DFT results

Within HSE06@PBE, rocksalt BaSe (space group Fm-3m, no. 225) (at 1 GPa) is found to have a computed minimum direct band gap of 3.016 eV. Measurements on BaSe (NaCl structure, Fm-3m) at ambient pressure find a smallest direct gap of 3.66 eV (2 K, at X). Within LDA, TiSe2O6 (space group P21/c, no. 14) (-1.5% biaxial strain in the (100) plane) is found to have a computed minimum direct band gap of 2.401 eV. Within HSE06@PBE, ordered InGa0.5Al0.5O3 (space group Cm, no. 8) (-2% uniaxial strain along [010]) is found to have a computed minimum direct band gap of 3.190 eV. Within GLLB-SC, ordered Ba0.5Sr0.5TiO3 (space group Cm, no. 8) (-1% biaxial strain in the (001) plane) is found to have a computed minimum direct band gap of 4.257 eV. As measured, Ba0.5Sr0.5TiO3 (alloy, Pm-3m) has a smallest direct gap of 3.96 eV (film, optical transmittance).